DFT results

Q: What does r²SCAN+D3(BJ) give for SnHfSSe3 [P3m1, no. 156] (under 4 GPa pressure)?
A: The volume is 22.6 A^3/atom.

Task: estimate the DFT-r2SCAN result for Ca6Ni3Pd2Rh [Immm].
Answer: volumetric mass density 5.002 g/cm³, mean nearest-neighbour (NN) spacing 2.953 angstrom, mean bond length at the Pd site for 8-fold coordination 2.986 angstrom and mean bond length at the Rh site for 8-fold coordination 2.951 angstrom

Task: estimate the DFT-HSE06 result for delafossite ScCuO2 [R-3m] (+1% biaxial strain in the (11-20) plane).
Answer: calculated VBM–CBM gap 3.62 eV
Measurements on unstrained ScCuO2 (3-layer polytype, R-3m) find an optical gap of 3.88 eV (powder, UV-vis absorption spectra).

Task: estimate the HISS result for AlInPd2 [P4/mmm, no. 123].
Answer: volume 15.7 A^3/atom

Task: estimate the DFT-HSE06 result for Rb2NbF4 [I4/mmm] (remark: doubtful: it relaxed to a cell whose proportions differ from the given one's by over 8%).
Answer: min. optical phonon freq. at Γ (imag. as negative) -84.14 1/cm

Q: What does DFT-PBEsol give for NiRu2Y3 [P4/mmm, no. 123] (under biaxial strain of +1% in the (110) plane) (remark: without LO-TO splitting)?
A: The highest-frequency Γ mode without LO–TO splitting is 219 1/cm.

Q: What does PET-MAD-S 1.6 (machine-learned potential) give for In2Mg3 [P-3m1, no. 164]?
A: The volume is 24.9 A^3/atom.

Q: What does MACE-MPA-0 (machine-learned potential) give for Pb3MgSeSTe2 [Pm, no. 6]?
A: The volume is 33.7 A^3/atom.

Q: What does HISS give for AlMoTi2N2 [Imm2, no. 44] (under 4 GPa pressure)?
A: The DOS within ~0.2 eV of E_F is 0.356 states/eV per atom.

Q: What does SCAN give for SrNiCu2 [R-3m]?
A: The volume is 18.8 A^3/atom.

Q: What does TM give for CoMo4P [I422, no. 97] (remark: doubtful: it includes the strain energy of another functional's geometry)?
A: The formation enthalpy is -0.29 eV atom⁻¹.

Q: What does DFT (LDA) give for SnPS3 [R-3, no. 148] (uniaxial [11-20] strain of -3%) (remark: doubtful: the cells may differ in a second way, such as a distortion that only some of them made, so their differences needn't come from the stated change)?
A: The strain energy is -0.319 meV atom⁻¹ and the uniaxial stress σ (positive in tension) is 0.160 GPa.